{"formula": "V2GaB", "sg": "Cmcm", "xc": "DFT-r2SCAN", "volume [Å³ per atom]": 11}
{"formula": "KLa2I5", "sg": "I4/mcm", "xc": "r²SCAN+rVV10", "volume [Å³ per atom]": 37}
{"formula": "CaMnH3", "sg": "Pm-3m", "xc": "DFT-r2SCAN", "volume [Å³ per atom]": 10}
{"formula": "MnAs2", "sg": "Pa-3", "xc": "DFT-r2SCAN", "volume [Å³ per atom]": 19}
{"formula": "VW4S8Cl2", "sg": "P3m1", "xc": "r²SCAN+rVV10", "volume [Å³ per atom]": 18}
{"formula": "CsHg2AlF6", "sg": "P42/mmc", "xc": "DFT-r2SCAN", "volume [Å³ per atom]": 17}
{"formula": "B1 RbH", "xc": "DFT-HSE06", "volume [Å³ per atom]": 27, "measured": "volume 27.35 Å³/atom (298 K, diffraction)"}
{"formula": "Rb2Pt3O4", "sg": "R-3m", "xc": "r²SCAN+rVV10", "volume [Å³ per atom]": 19}
{"formula": "Ra2LuSbO6", "sg": "Fm-3m", "xc": "DFT-r2SCAN", "volume [Å³ per atom]": 15}
{"formula": "KVTcO5", "sg": "C2/c", "xc": "r²SCAN+U", "volume [Å³ per atom]": 14}
{"formula": "GeS2Br6F6", "sg": "P-3", "xc": "r²SCAN+D4", "volume [Å³ per atom]": 23}
{"formula": "Bi2VO5", "sg": "I4mm", "xc": "r²SCAN+U", "volume [Å³ per atom]": 14}
{"formula": "LuCuSn", "sg": "F-43m", "xc": "DFT-PBE", "volume [Å³ per atom]": 22}
{"formula": "Ti2Rh6B", "sg": "P4/mmm", "xc": "DFT-r2SCAN", "volume [Å³ per atom]": 14}
{"formula": "CoSbS3", "sg": "Pnma", "xc": "r²SCAN+rVV10", "volume [Å³ per atom]": 18}
{"formula": "FeCo7", "sg": "Fm-3m", "xc": "DFT-r2SCAN", "volume [Å³ per atom]": 11}
{"formula": "BOF", "sg": "Pnma", "xc": "r²SCAN+D4", "volume [Å³ per atom]": 11}
{"formula": "Na2Nb3B12", "sg": "R-3m", "xc": "DFT-PBE", "volume [Å³ per atom]": 10}
{"formula": "RaSiF6", "sg": "R-3m", "xc": "DFT-HSE06", "volume [Å³ per atom]": 14}
{"formula": "NaGeVO4", "sg": "Pnma", "xc": "r²SCAN+U", "volume [Å³ per atom]": 13}
{"formula": "FeCrO3", "sg": "R3c", "xc": "PBE+U", "volume [Å³ per atom]": 10}
{"formula": "ordered Sn0.5Si0.5P", "sg": "R3m", "xc": "DFT-r2SCAN", "volume [Å³ per atom]": 24}
{"formula": "TlBSe2S", "sg": "Cc", "xc": "optB86b-vdW", "volume [Å³ per atom]": 23}
{"formula": "Fe2OCl4", "sg": "C2/m", "xc": "r²SCAN+U+rVV10", "volume [Å³ per atom]": 28}